Simulation summary

Ga1 In1 N2 (No. 187) by DFT-LDA -> V/N 13.0 Å3/atom
Sb2 Se3 (No. 62), +0.75% equibiaxial strain in (100) by PBE+D3(BJ) -> V/N 26.6 Å3/atom; vs lab value: unstrained Sb2 Se3 (Pnma): volume = 26.92 Å³/atom (diffraction)